Simulation summary

Hf1 Nb1 S6 Sn1 (P-31m) was studied in HSE06+D3(BJ) (remark: doubtful: it includes the strain energy of another functional's geometry), where its E_f equals -1.13 eV per atom.

MoSe2 (molybdenum diselenide) (P4_2/mnm) was studied in HSE12, where its calculated energy gap equals 0.00 eV. In the lab, MoSe2 (2H, P63/mmc) shows a band gap of 1.09 eV.

Br2 Cl4 Cs1 Rb1 (R-3m) was studied in r2SCAN, where its E_f equals -1.28 eV per atom.

Within PET-OMAD-S (machine-learned potential), orthorhombic magnesium silicon nitride (at 4 GPa) is found to have a cell volume per atom of 10.4 A^3/atom.

AsO2 (arsenic dioxide) (Pmna) (at 1.5 GPa) was studied in r²SCAN+D4, where its electronic density of states near the Fermi level (within about 0.4 eV) equals 0.021 states/eV per atom.

Ba2 Fe1 Pt1 Zn6 (Fm-3m) was studied in SevenNet-l3i5 (machine-learned potential) (remark: without LO-TO splitting), where its top zone-centre optical mode equals 314 cm-1.

Within r2SCAN, Cu10AlIn (P-62m) (-2% biaxial strain in the (0001) plane) is found to have a cell volume per atom of 12.1 A^3/atom.

As3 Mo2 P5 W2 (Cm) (at 1.5 GPa) was studied in PBEsol, where its electronic density of states near the Fermi level (within about 0.4 eV) equals 0.216 states/eV per atom.